DFT results

tetragonal calcium cobalt silicide CaCo2Si2(100) [I4/mmm], slab thickness = 7.7 Å
functional: PBEsol
mean distance to the nearest neighbour: 2.365 Å
distance between the film's outermost nuclei: 5.954 Å
shortest distance between two atoms: 2.191 Å

triclinic Cu4S5Se2Sn2TeZn2 [P1], pair in the close arrangement
functional: r²SCAN+D3(BJ)-ATM
interaction energy of the pair (negative for attraction): 0.061 eV

Ba3Pd3Cu, (001) film, about 15 Å thick (on the ordered crystal's own axes), with Pt for the outermost Pd
functional: LDA
density of states within about 0.2 eV of the Fermi level: 0.317 states/eV per atom

cubic intermetallic NbIr3(311) [Pm-3m], slab thickness = 3.5 Å
functional: BLYP
work function: 3.97 eV

Ga-III [I4/mmm]
functional: PET-OMat-S (machine-learned potential)
remark: doubtful: it relaxed to a cell whose proportions differ from the given one's by over 8%
volume: 19.1 Å³ per atom
experiment: Ga (Cmcm): volume = 18.68 Å³/atom (257 K, diffraction)

monoclinic Br2Cl4Cs2Hf(100) [C2/m], slab thickness = 19.1 Å
functional: TM
remark: doubtful: it includes the strain energy of another functional's geometry
surface energy: 0.14 J/m²

hexagonal intermetallic TiCu3Al2(10-10) [P63/mmc], slab thickness = 3.5 Å
functional: HSE06
work function: 4.18 eV

triclinic AsAuTe [P-1]
functional: PBEsol
lattice constant a: 4.085 Å
lattice constant b: 5.918 Å
lattice constant c: 6.653 Å

Y2NO [R-3m], (10-10) surface, 9.8 Å film
functional: r2SCAN
density of states within about 0.2 eV of the Fermi level: 0.256 states/eV per atom

wolframite-type NiMoO4 [P2/c], Al substituting for Ni, 1 in 4
functional: PBEsol+U
remark: not the ground state
net spin moment of the cell: 5 μB
largest spin moment on one atom: 1.623 μB

tetragonal barium copper zinc oxide Ba2CuZnO4 [P4/mmm], Sb_Cu defect, substituted fraction x = 1/4
functional: HSE12s
density of states within about 0.4 eV of the Fermi level: 0.186 states/eV per atom

tetragonal AsNbO5(100) [P4/n], slab thickness = 6.6 Å
functional: r2SCAN
ionization energy: 8.48 eV